Calculated properties

When NaSn2 (C2/m) is calculated with DFT (PBEsol), the unit cell dimension a is 13.40 Å, the lattice constant b is 6.880 Å and the lattice parameter c is 15.43 Å. In experiments on NaSn2 (C2/m), a = 13.392, b = 6.854, c = 15.489 Å (150 K, X-ray diffraction, on the paper's own axes).

When a nickel substitutional on lithium in monoclinic Li2CoTiO4 (C2/m) (25% Ni) is calculated with DFT (PBE), the unit cell dimension a is 9.985 Å, the lattice constant b is 2.950 Å, the lattice parameter c is 5.069 Å, the mean dopant-site bond length (CN = 6) is 2.118 Å and the change in average atomic volume is 0.112 %.